Computed values

crystal; symmetry; functional; result; measured
alpha-Mg3Bi2; P-3m1; r2SCAN+rVV10; calculated E_gap 0.3 eV; Mg3Bi2 (amorphous): optical gap = 0.26 eV (film, 85 K, as deposited, unannealed, optical absorption)
YNiGe3; Cmmm; DFT-r2SCAN; "transport spin polarisation P_t (negative for minority spin) 0.0 %; ω_p,min over all directions 2.53 eV; plasma frequency maximized over polarization directions 4.81 eV; ρλ 21.4 10⁻¹⁶ Ω m²; resistivity scaling figure of merit ρλ (best axis) 15.7 10⁻¹⁶ Ω m²; resistivity × electron MFP, worst axis 53.0 10⁻¹⁶ Ω m²"; -
KICl₄; I4/mcm; DFT-r2SCAN; formation energy from the elements -1.0 eV per atom; KICl4 (monoclinic, H0_10, P21/c): formation enthalpy = -0.985 eV/atom (298 K)
NaPt2S3; R-3m; HSE06 with spin-orbit coupling; "HSE06 direct–fundamental gap difference including SOC 0.00 eV; SOC-induced band gap narrowing (HSE06) 0.03 eV"; -
La₃As₂Te; P3̄m1; DFT-r2SCAN; "crystal density 6.16 g/cm³; ΔE vs. competing phases -7 meV atom⁻¹; E_coh 5.20 eV per atom; density of states at the Fermi level 0.29 per eV per atom"; -
Tl₂NiMnO₆; P2₁/m; r2SCAN+U; net magnetization 0.0 μB per atom; -
Ba2ZnAs2; Ibam; DFT-r2SCAN; electronic part of the relative permittivity (ε_el) 9.06; -
CaTaO₂N; P2₁2₁2₁; r2SCAN+rVV10; mean atomic volume 12 A^3/atom; -
PbMgF4; Cmc21; r2SCAN+rVV10; net magnetization 0.0 μB per atom; -
Cs₂Pb₃Te₃Cl₂; I4/mmm; r2SCAN+rVV10; "lowest optical phonon frequency at Γ -30 1/cm; highest Γ-point phonon frequency including LO–TO splitting 155 1/cm"; -
Pb2MgWO6; R3; DFT-HSE06; calculated E_gap 3.5 eV; -
LiP₃S₂; P2₁/m; DFT (LDA); "TD-DFT optical penetration depth δ_p at λ = 30.4 nm 328.2 nm; TD-DFT optical penetration depth δ_p at λ = 58.4 nm 24.6 nm; reflectance at a wavelength of 30.4 nm from time-dependent density functional theory 0.19 %; reflectance at a wavelength of 58.4 nm from time-dependent density functional theory 8.6 %; optical penetration depth at 30.4 nm divided by that at 58.4 nm 13.3"; -
Ti₂TaMo₄; R3̄m; DFT-r2SCAN; net magnetization 0.0 μB per atom; -
CsPbBi; Imm2; DFT-r2SCAN; "complexity factor N_v*K* at an electron doping level of 10²⁰ cm⁻³ and T = 600 K 5.4; Fermi surface complexity factor at 600 K for a hole concentration of 10²⁰ cm⁻³ 4.1; p-type power factor along the optimal axis relative to the polycrystalline average 2.82"; -
Tl₂HgS₂; Pbca; DFT-r2SCAN; net magnetization 0.0 μB per atom; -
Li4ZnAl3; R3m; DFT-r2SCAN; transport spin polarisation P_t (negative for minority spin) 0.0 %; -
Ti₃Se₃S; P6₃/m; DFT-r2SCAN; "r.m.s. velocity on the Fermi surface 2.90 10⁵ m/s; plasma frequency anisotropy ω_p,max/ω_p,min 1.20"; -
PbHg₂SeS₂; P1; HSE06 with spin-orbit coupling; "HSE06 single-axis weight of the spin polarisation at the bottom of the conduction band 99 %; HSE06 spin-splitting energy ΔE at the CBM 158 meV; E_g (HSE06+SOC) 1.65 eV; VB-edge spin splitting Δ_v from HSE06 59 meV; Rashba parameter at the conduction band minimum (HSE06) 1.49 eV Å; overall single-axis fraction of the CBM spin texture (HSE06) 98 %"; -
ScNiSi2; Cmcm; r2SCAN, for the best-conducting or the mean polarisation; lowest plasmon excitation energy (polarization-averaged or polarized along the best-conducting direction) 18.11 eV; -
orthorhombic HgO; -; DFT-HSE06; calculated E_gap 2.4 eV; band gap = 1.9 eV (powder)
HfZnAs₂; P3m1; r2SCAN+rVV10; calculated E_gap 0.0 eV; -
CsCl-type LuHg; Pm3̄m; DFT-r2SCAN; ρ_ph(300 K) along the best-conducting direction (r2SCAN) 20.25 μΩ-cm; -
MgZn₂P₂; P3̄m1; r2SCAN, of the electrons alone, at long wavelengths; "index of refraction (n) 3.250; linear birefringence 0.035"; -
Lu4NH4; P-3m1; r2SCAN+rVV10, from the optical spectrum; plasma frequency of the conduction electrons 2.70 eV; -
Na₂Li₂Cu₂Se₃; Immm; DFT-HSE06; calculated E_gap 1.6 eV; -
MgAu₂Sn₂; P4̄m2; DFT-r2SCAN; net magnetization 0.0 μB per atom; -
CsTlF2; C2/c; DFT-HSE06; calculated min. direct gap 4.72 eV; -
Ir₂Ga₃; P3̄m1; r2SCAN+rVV10; "crystal density 12.65 g/cm³; E_coh 5.26 eV per atom; density of states at the Fermi level 0.546 per eV per atom"; -
rock-salt AgCl; Fm-3m; DFT-r2SCAN; "crystal density 5.58 g/cm³; ΔE vs. competing phases -65 meV atom⁻¹; E_coh 2.73 eV per atom"; density = 5.56 g/cm³ (cerargyrite, given as specific gravity), cohesive energy = 533.3 kJ/mol (298 K)
Bi₃GaSe₆; C2; r2SCAN+rVV10; net magnetization 0.0 μB per atom; -
WOI₃; Immm; DFT-HSE06; calculated min. direct gap 0.93 eV; -
CsGaH₄; P4₂/nmc; DFT-HSE06; calculated min. direct gap 5.74 eV; -